AuNiO2 (P-4m2) by DFT-PBEsol -> a-axis lattice constant 2.918 Å, length of lattice vector c 11.08 Å, mass per unit volume 10.12 g/cm3, mean nearest-neighbour distance 1.980 Å, shortest Au nearest-neighbour distance 2.145 Å, longest Au bond length in the first coordination shell 2.153 Å
Ni3Fe2 (R-3m), +1.5% biaxial strain in the (0001) plane by DFT-PBE -> magnetic moment 1.40 μB per atom [observed: unstrained Fe0.4Ni0.6 (alloy, Fm-3m): saturation moment per atom 1.45 μB]
FeMoSi2 (P21), +1.5% shear strain between [010] and [100] by DFT-PBEsol -> magnetic moment 0.07 μB per atom
cesium strontium chloride (CsSrCl3) (Cm), +1.5% uniaxial strain along [100] by DFT-PBEsol -> average volume per atom 35.7 Å³/atom
cubic aluminium nitride (F-43m) by PW91 -> average volume per atom 10.6 Å³/atom [observed: AlN (P63mc): volume 10.43 Å³/atom (diffraction)]
SnSe, sheet, +1.2% biaxial strain in its plane by HSE06@PBE -> computed minimum direct band gap 1.437 eV
Hf2NbVO8 (Cmm2) by DFT (LDA) -> magnetic moment 0.17 μB per atom
ZnCdSeTe (P3m1), +3% biaxial strain in the (10-10) plane, other dimensions held by DFT-PBE -> computed energy gap 0.39 eV
yttrium monoaluminate (YAlO3) (R-3c) by hybrid DFT (HSE06) -> computed minimum direct band gap 6.794 eV
Na2Al2SiSb (P4mm), on the lattice of Na2Al2SiGe by DFT (LDA) -> computed energy gap 0.00 eV
PbGe2Se3 (P-3m1) by DFT-PBE -> lowest ω_opt(Γ) (< 0 if imaginary) -73.12 cm⁻¹
MnTl6O4 (P63mc) by PBE+U -> a-axis lattice constant 11.19 Å, length of lattice vector c 5.794 Å